Calculated properties

Formula	Space group	Case	Method	Remark	Result	measured
HfTiO4	I41/amd	(110) surface, 7.2 Å film	GGA-PBE	-	mean nearest-neighbour distance 1.879 Å; vertical distance between the film's topmost and bottommost nuclei 6.781 Å; minimum distance between any two atoms 1.819 Å	-
monoclinic YScAlN3	No. 10	-	MACE-MPA-0 (machine-learned potential)	-	K0 180 GPa	-
monoclinic HfSnGeSiO8	No. 5	-	r2SCAN meta-GGA	doubtful: it includes the strain energy of another functional's geometry	formation energy referenced to the C2 phases of Sn2GeSiO8 and Hf2GeSiO8 13.47 meV per atom	-
Si-I	-	(001) surface plane, 10.9 Å film with H-terminated surfaces	HSE06@PBE	-	calculated band gap Eg 1.8 eV	bulk Si (crystalline, Fd-3m): band gap 1.1 eV
monoclinic Pt3Au2Cu	No. 12	(100) surface plane, 4.3 Å thick layer	BLYP	doubtful: it includes the strain energy of another functional's geometry	surface formation energy 1.1 J m-2	-
orthorhombic MoCo2B4	No. 71	(001) surface plane, 18.5 Å thick layer	PW91	-	calculated band gap Eg 0.0 eV	-
Ti3CN2	P-3m1	neutral C vacancy, 24-atom cell, from the pure elements	PET-OMAD-S (machine-learned potential)	-	E_form 1.2 eV	-
orthorhombic ordered YSc1.5Al0.5InN4	No. 25	-	GGA-PBE	doubtful	orientationally averaged electronic relative permittivity εr,∞ 9.512; zero-frequency electronic refractive index (directional average) 3.084	-
PbCl2-type ThS2	Pnma	(001) surface, 17.1 Å film	PET-MAD-S 1.6+D3(BJ) (machine-learned potential)	-	surface formation energy 1.1 J m-2	-
GaAlO3	Cc	P substituting for O (next to 1 Al and 2 Ga), 1 in 24	GGA-PBEsol	-	cell length a 9.817 Å; b 5.684 Å; c-axis lattice parameter 5.070 Å; average bond length at the dopant site (3 nearest neighbors) 2.279 Å; volumetric strain based on volume per atom 2.003 %	-
NbN	Fm-3m	-	WC	-	density of states within about 0.4 eV of the Fermi energy 0.444 states/eV per atom	-
CuPt-ordered In0.5Al0.5P	-	(11-20) surface plane, 8.0 Å thick layer	HSE03	-	conduction band minimum below the vacuum level 3.9 eV	-
W2MoSi6	C222	(001) surface, 13.2 Å film	GGA-PBE	doubtful: it includes the strain energy of another functional's geometry	surface formation energy 2.0 J m-2	-
orthorhombic ordered Sn0.5Ge0.5	No. 51	-	PET-OMat-S (machine-learned potential)	-	cell volume per atom 30 Å^3/atom	-
hexagonal TaInS2	No. 187	(11-20) surface plane, 6.7 Å thick layer	GGA-PBEsol	doubtful	density of states within about 0.2 eV of the Fermi energy 0.360 states/eV per atom	-
tetragonal TiVCN	No. 123	(110) surface plane, 6.2 Å thick layer	r²SCAN+rVV10	-	work function 3.6 eV	-
tetragonal ordered Sc0.75In0.25N	No. 139	neutral V_N defect (next to 2 In and 4 Sc), 32-atom host supercell, chemical potentials taken from the elemental phases	GGA-PBE	doubtful: it includes the strain energy of another functional's geometry	E_form 1.8 eV	-
orthorhombic Nb2MoSi6	No. 21	neutral V_Mo defect, 36-atom supercell	GGA-PBEsol	-	density of states within about 0.4 eV of the Fermi energy 0.334 states/eV per atom	-
tetragonal KAlF4	No. 119	(100) surface plane, 14.6 Å thick layer	HSE06@PBE	-	calculated band gap Eg 8.3 eV	-
monoclinic ordered W0.5Mo0.5SSe	No. 8	2D form, layer number N = 1	HSE06@PBE	-	calculated minimum vertical band gap 2.259 eV	W0.5Mo0.5SSe (alloy, P63/mmc): optical gap 1.74 eV (nanostructure, UV-Vis absorbance)
rhombohedral ordered LiTa0.5Nb0.5O3	No. 146	neutral V_Nb defect, 40-atom supercell	DFT-LDA	-	mean outward relaxation of the nearest neighbours around the defect 0.259 Å; largest displacement of a host atom 0.603 Å	-
trigonal Na2H	No. 164	neutral V_H defect, 27-atom cell, H-rich growth conditions	r2SCAN meta-GGA	-	E_form 0.6 eV	-
rhombohedral Al2CS	No. 160	-	GGA-PBEsol	-	calculated largest energy gap near the Fermi level 0.820 eV; calculated energy of the lowest unoccupied state relative to the highest occupied state 0.820 eV	-
rhombohedral ZnSnAsSb	No. 160	neutral V_Sb defect, 28-atom supercell	GGA-PBEsol	-	mean outward relaxation of the nearest neighbours around the defect -0.242 Å; largest displacement of a host atom 0.493 Å	-
rhombohedral Al2S3	No. 167	-	GGA-PBEsol	-	heat of formation -1.1 eV per atom	Al2S3 (P61): formation enthalpy -172.9 kcal/mol (298 K, combustion microbomb calorimetry)
tetragonal SiSe2	No. 122	(110) surface plane, 6.0 Å thick layer	PBE+D3	-	ionisation energy 6.0 eV	-
NiAs-type ZrTe	-	-	GGA-PBEsol	-	cell volume per atom 23 Å^3/atom	volume 22.49 Å³/atom (diffraction)
RhCo	R-3m	(11-20) surface, 6.6 Å film	AM05	-	work function 4.1 eV	-
trigonal ordered GaAs0.5Sb0.5	No. 156	-	r2SCAN meta-GGA	-	density of states within about 0.4 eV of the Fermi energy 0.035 states/eV per atom	-
ScInN2	P3m1	(11-20) surface, 5.3 Å film	GGA-PBE	-	calculated band gap Eg 0.9 eV	-
orthorhombic PbSO3	No. 62	(001) surface plane, 13.5 Å thick layer	GGA-PBEsol	-	surface formation energy 0.2 J m-2	-
hexagonal ordered Ta0.5Nb0.5N	No. 187	neutral V_Ta defect, 36-atom supercell	r2SCAN meta-GGA	-	density of states within about 0.4 eV of the Fermi energy 0.157 states/eV per atom	-